With PBE+D3(BJ), we obtain for alpha-Ca a volume per atom of 40.1 Å³ per atom. As measured, Ca (Fm-3m) has a volume of 43.34 Å³/atom (diffraction).